Calculated properties

According to DFT (LDA), monoclinic Hf₂ZrTiS₈ in No. 10 has a theoretical Eg^dir of 0.396 eV. At the DFT-PBE level, W2B in I4/mcm (-3% biaxial strain in the (001) plane) shows a unit-cell edge length a of 5.415 Å, a length of lattice vector c of 4.934 Å, a density of 17.38 g cm⁻³, a mean nearest-neighbor separation of 2.356 Å, a shortest B nearest-neighbour distance of 2.356 Å and a longest B–neighbour distance in the first coordination sphere of 2.467 Å. When unstrained W2B (tetragonal, I4/mcm) is measured, a = 5.564 Å and the density is 17.09 g/cm³ (theoretical (X-ray) density). According to PBE+SOC, LiIn in Pm-3m has a Fermi velocity averaged over the Fermi surface of 11.87 10⁵ m/s. At the DFT (LDA) level, orthorhombic Ca₂CdSb in No. 38 (remark: without LO-TO splitting) shows a highest phonon wavenumber at q = 0 (without LO–TO splitting) of 183 cm^-1. According to DFT-PBE, Si5Ge3 in P-43m (-1.2% biaxial strain in the (111) plane) has a hole eff. mass (directional harmonic avg.) of 0.173 mₑ, an elastic strain energy of 3.738 meV atom⁻¹ and a half-trace of the in-plane stress tensor (compression negative) of -2.374 GPa. According to DFT-PBEsol, orthorhombic CoMnCS in No. 31 has a mean atomic volume of 11 Å^3/atom. At the DFT-PBEsol level, Fe4Co5Pt in Cmmm (+1% uniaxial strain along [001]) shows a mean atomic volume of 12 Å^3/atom. According to MACE-MPA-0 (machine-learned potential), c-zirconia (external pressure of 6 GPa) has a mean atomic volume of 11 Å^3/atom. Experiment gives ZrO2 (Fm-3m) at ambient pressure a volume of 10.99 Å³/atom (diffraction).